First-principles data

formula  space group  system  theory  remark  result  experiment
Y2Cu2In  P4/mbm  (201) surface, ending in Cu over Y  DFT-r2SCAN  -  tensile surface stress averaged over directions 0.8 N/m  -
2H-MoS2  P63/mmc  W-O pair (W_Mo–O_S)  DFT-HSE06  -  net spin moment (charge 0) 0 μB  -
orthorhombic BaGe2  -  substitutional Ga impurity at the Ge site (Ga_Ge), 4c position, (x, y, z) = (0.42, 0.25, 0.59), growth chemical potentials minimizing the defect's E_form  r2SCAN with HSE06 band edges  -  formation energy with Fermi level in mid gap 0.58 eV  -
Mn3Cu2O8 (100)  C2/m  Cu-terminated, with 2 O beneath, from the bulk band edges  DFT-HSE06  -  electron affinity 4.5 eV  -
Zn4MgY5 (100)  P4/mmm  terminated by 2 Zn (out of MgZn4), with 5 Y beneath  DFT-r2SCAN  -  work function 3.6 eV  -
AlCaSiO4F  C2/c  -  DFT-r2SCAN  -  volume 11 Å³ per atom  volume = 10.76 Å³/atom (diffraction)
AlGd (001)  Cmcm  terminated by a half-occupied layer of Al, with Gd2Al beneath  DFT-r2SCAN  -  surface energy 1.2 J/m²  -
zincblende ZnSe  -  interstitial N (N_i) diffusion, neutral, unpaired electrons: 1  RPA+ on r2SCAN's orbitals  this method missed its lab check  migration barrier (in all three dimensions) 1.26 eV  -